Calculated properties

compound & space group & system & theory & remark & result & measured \\
\hline
CuCd$_2$GaTe$_4$ & #82 & - & HSEsol & without LO-TO splitting & highest-frequency Γ mode without LO–TO splitting 215 cm^-1 & - \\
scheelite-type KReO$_4$ & - & - & r2SCAN meta-GGA & - & highest zone-centre vibrational wavenumber excluding the longitudinal-optical (LO) shift 998 cm^-1; position of the strongest Raman peak between 120 and 400 cm⁻¹ 343 cm^-1; absolute Raman efficiency of the dominant line in the 120–400 cm⁻¹ window 65.2 10⁻⁹ per cm and steradian; area of the dominant Raman band in the 120–400 cm⁻¹ window normalised to the whole-spectrum area 14 %; total Raman scattering efficiency in the 120–400 cm⁻¹ range (excluding LO modes) 164.6 10⁻⁹ per cm and steradian & - \\
Mg$_2$ZrN$_2$ & #164 & - & r2SCAN+rVV10 & - & volume 13.6 Å³/atom & - \\
Cs2WO4 & Pnma & - & r2SCAN+rVV10 & - & density ρ 5.40 g/cm^3; energy above the convex hull of competing phases -115 meV per atom; cohesive energy (E$_{coh}$) 5.45 eV per atom & - \\
(001)-oriented BaLa$_2$O$_2$ surface & #139 & - & r2SCAN meta-GGA & - & work function Φ 2.26 eV & - \\
perovskite KUO$_3$ & - & - & Boltzmann equation in the hybrid HSE06 & - & ratio of coherences' conductivity κ$_C$ to total lattice thermal conductivity at room temperature (Boltzmann equation, HSE06) 5.54 %; mean relative phonon linewidth at room temperature (BTE, HSE06) 3.49 % & - \\
rhombohedral ErNi3Al9 & R32, no. 155 & (10-11) surface, without spin polarization & r2SCAN meta-GGA & - & surface energy σ 1.73 J m⁻² & - \\
Ba3Mo2O7 & I4/mmm & - & PBE0 & - & enthalpy of formation -2.51 eV per atom & - \\
Sc$_2$GeO$_5$ & #15 & gap: G0W0 & the Bethe-Salpeter equation (on r2SCAN's bands) & - & E$_b$^BSE (lowest singlet exciton) 1.160 eV; energy of the first bright exciton relative to the lowest singlet exciton 0.000 meV; offset above S$_1$ of the lowest singlet exciton that is not optically dark 0.000 meV; total oscillator strength of the lowest bright exciton 0.49 per nm³; oscillator strength of the first bright exciton along its strongest polarization direction 1.5 per nm³; energy of the lowest singlet exciton relative to the lowest triplet 87.0 meV & - \\
KO$_3$ & #140 & - & HSE06, on the structure from r2SCAN & - & ε$_∞$ 2.24 & - \\
SrCoSi & P4/nmm & - & phonons alone in r2SCAN, at 300 K & - & electron λ$_{mfp}$ (300 K, r2SCAN, any SOC correction applied) 13.1 nm; phonon contribution to the electrical resistivity at room temperature 17.69 μΩ·cm & - \\
sphalerite ZnTe & - & - & r2SCAN meta-GGA & - & r2SCAN phonon thermal conductivity in the a direction at room temperature from Boltzmann transport theory 18.97 W m-1 K-1; κ$_{ph}$(300 K) parallel to b from the Peierls–Boltzmann equation at the r²SCAN level 18.97 W m-1 K-1; c-axis lattice thermal conductivity at room temperature from the Boltzmann transport equation with r2SCAN 18.97 W m-1 K-1; κ-weighted median phonon MFP (r2SCAN, BTE, 300 K) 459.8 nm; mean κ$_{lat}$ at room temperature with no phonon–isotope scattering (r2SCAN phonon BTE) 19.78 W m-1 K-1; four-phonon scattering rate of heat-carrying phonons normalized to their total rate at room temperature (Boltzmann equation, r2SCAN functional) 23.3 % & thermal conductivity 0.18 W/(cm K) (cubic, 300 K), thermal conductivity 18 W/(m K) (300 K) \\
rhombohedral Al$_4$C$_3$ & - & - & strained cells' stresses (r2SCAN+rVV10) & - & longitudinal modulus C$_L$ as entered in AMSET 338 GPa & - \\
Tb3FeB7 & Cmcm & - & r2SCAN meta-GGA & - & G 144 GPa; modulus of elasticity 336 GPa & - \\
beta-TeO2 & Pbca & - & HSE06+D3 & - & HSE06 maximum zone-center phonon frequency without the non-analytical term correction 789 cm^-1; dS/dΩ of the strongest Raman line with ω > 50 cm⁻¹ (HSE06) 785.9 10⁻⁹ per cm and steradian; strongest-peak-to-total Raman area ratio A$_{peak}$/A$_{total}$ (HSE06) 24 %; sum of HSE06 scattering efficiencies of all Raman peaks above 50 cm⁻¹ excluding longitudinal optical phonons 3238.7 10⁻⁹ per cm and steradian; wavenumber of the most intense Raman band calculated with HSE06 684 cm^-1 & TeO2 (P41212): highest zone-centre phonon 786 cm⁻¹ (at 85 K, by Raman scattering, on a single crystal) \\
ScGa(BO3)2 & R-3 & - & r2SCAN meta-GGA & - & volume 9.3 Å³/atom & - \\
TiNb$_2$C$_2$ & #166 & - & r2SCAN meta-GGA & - & density ρ 6.83 g/cm^3; energy above the convex hull of competing phases -14 meV per atom; cohesive energy (E$_{coh}$) 7.32 eV per atom; DOS at E$_F$ 0.23 per eV per atom & - \\
CIF$_3$ & #64 & - & HSE06+D3 & - & enthalpy of formation -1.30 eV per atom & - \\
NaZnGe & #44 & - & PBEsol with the coupling to phonons & - & Sommerfeld constant γ 3.44 mJ/(mol K²) & - \\
PbAs2O6 & P-31m & - & HSE06 hybrid DFT & - & computed E$_{gap}$ 3.86 eV & - \\
CaNiPd3O8 & R-3m & - & r2SCAN meta-GGA & - & G 46 GPa; modulus of elasticity 117 GPa & - \\
(10$\bar{1}$)-oriented Sr$_3$Al$_2$Ge$_4$ surface & #12 & - & r2SCAN meta-GGA & - & work function Φ 2.46 eV & - \\
Mg$_2$HgSe$_3$ & #9 & - & r2SCAN+rVV10, harmonic & - & min ω$_{opt}$(Γ) (r2SCAN, < 0 if imaginary) 27 cm^-1; highest Γ-point phonon frequency without LO-TO splitting (r2SCAN) 303 cm^-1; ω$_{min}$ at cell-doubling q-points (r2SCAN, negative if imaginary) 22 cm^-1; r2SCAN imaginary soft-mode frequency (most negative value, 0 if none) 0 cm^-1; maximum phonon frequency (r2SCAN) 325 cm^-1; first moment of the normalized r2SCAN phonon density of states 162 cm^-1 & - \\
RbLiBeTe2 & Cmme & - & Meep, on r2SCAN+rVV10 with the gap of HSE06 & - & extinction ratio of the wire-grid polariser at a wavelength of 365 nm 0.6 dB; transmission of the wire grid at 365 nm 96 % & - \\